First-principles data

Formula  Space group  System  Method  Remark  Result  measured
C8H16N2O8S2  P-1  -1.5% uniaxial strain along [001]  HSE06+D3  -  a-axis lattice constant 5.263 Å; lattice constant b 6.559 Å; cell length c 10.27 Å; density 1.703 g/cm³; mean nearest-neighbour (NN) spacing 1.142 Å; smallest first-neighbour distance of sulfur 1.338 Å  C8H16N2O8S2 (P-1): a = 5.275, b = 6.651, c = 10.44 Å (single crystal, 295 K, single-crystal X-ray diffraction, on the paper's own axes)
InYOS2  P4/nmm  -  optB88-vdW  doubtful  average electron effective mass 0.89 m_e  -
TcTlCsFCl5  P4mm  -  r2SCAN  -  E_f -1.46 eV atom⁻¹  -
ordered In0.5Al0.5N  Pca21  -  r2SCAN  doubtful  reciprocal of the direction-averaged inverse hole effective mass 0.693 m_e  -
rhombohedral S  R-3  at 2 GPa  DSH  -  calculated bandgap 3.47 eV  S (Fddd) at ambient pressure: band gap 2.65 eV (298 K)
SnO2 (tin(IV) oxide)  P6222  -  rev-vdW-DF2  -  average electron effective mass 0.36 m_e  SnO2 (P42/mnm): electron mass 0.3 m_e (density-of-states)
Y6WO12  R-3  +1% uniaxial strain along [0001]  MACE-MPA-0 (machine-learned potential)  -  strain energy 0.835 meV atom⁻¹; longitudinal stress in uniaxial tension (+) or compression (−) 1.889 GPa  -
Rb4MoS4  P-43m  -  PBEsol  -  shear modulus (VRH average) 8.35 GPa; VRH Young's modulus 21.50 GPa; elastic tensor component C11 31.84 GPa; elastic tensor component C12 9.42 GPa; elastic tensor component C44 6.84 GPa; maximum local spin moment 1.339 μB  -
FeCo  C2/m  +3% biaxial strain in the (001) plane  PBEsol  -  D(E) averaged from about 0.2 eV below to about 0.2 eV above E_F 1.862 states/eV per atom; average v_F 2.113 10⁵ m/s; electron spin polarization in an energy window around E_F 28.37 %; maximum local spin moment 0.849 μB; strain energy 22.94 meV atom⁻¹  unstrained Fe0.5Co0.5 (B2, Pm-3m): ordered moment 3 μB (for Fe, ordered alloy, approximate value, polarised neutron diffraction)
InCdRbI4Br2  C2  +0.75% biaxial strain in the (001) plane  r2SCAN  -  strain energy 0.346 meV atom⁻¹; average in-plane stress (σ_xx + σ_yy)/2 (tensile > 0) 0.197 GPa  -
Cd5FeY  P4/mmm  -1.6% biaxial strain in the (110) plane  PBEsol  not the ground state  net magnetization 0.00 Bohr magnetons per atom  -
kesterite Cu2ZnSnSe4  I-4  -  LDA  doubtful: it includes the strain energy of another functional's geometry  E_f -0.25 eV atom⁻¹  formation enthalpy -392 kJ/mol (calorimetry of direct synthesis from the elements)
VTiGe4  F222  +0.8% biaxial strain in the (001) plane  SevenNet-l3i5 (machine-learned potential)  -  strain energy 1.218 meV atom⁻¹; average in-plane stress (σ_xx + σ_yy)/2 (tensile > 0) 1.542 GPa  -
CoRu3WTi3  P4mm  -  PBEsol  -  aggregate shear-wave velocity V_S 2.994 km/s; θ_D from the mean sound velocity 415.6 K  -
Zn3Mg3S5Se  P1  -2.4% uniaxial strain along [100]  PBEsol  -  calculated bandgap 2.45 eV  -
RuFeP2  P21/m  +0.5% biaxial strain in the (001) plane  PET-OMat-S (machine-learned potential)  -  strain energy 0.688 meV atom⁻¹; average in-plane stress (σ_xx + σ_yy)/2 (tensile > 0) 1.757 GPa  -
Li3SbO4 (lithium orthoantimonate)  I4/mmm  -  PBEsol  -  volume per atom 9.2 Å³ per atom  Li3SbO4 (P2/c): volume 9.49 Å³/atom (293 K, diffraction)
MnGaSn  I4/mmm  spins ferromagnetic  r2SCAN  -  net magnetization 1.15 Bohr magnetons per atom  -
MnPdPtO6  P312  -  rMGGAC  -  maximum local spin moment 2.977 μB  -
MgTaRuIr  F-43m  -  HSE06  -  calculated bandgap 0.43 eV  -
Mn3N2 (trimanganese dinitride)  I4/mmm  +1% biaxial strain in the (001) plane  PET-OMat-S (machine-learned potential)  not the ground state  volume per atom 9.8 Å³ per atom  -
CaVCrB6  Imm2  -0.8% biaxial strain in the (001) plane  r2SCAN  -  volume per atom 9.3 Å³ per atom  -
GaZnMg4  P4/mmm  +3% uniaxial strain along [100], other dimensions held  PBEsol  doubtful  strain energy 3.400 meV atom⁻¹  -
Ni3PtSi4  Cmc21  -  PBEsol  -  calculated bandgap 0.00 eV  -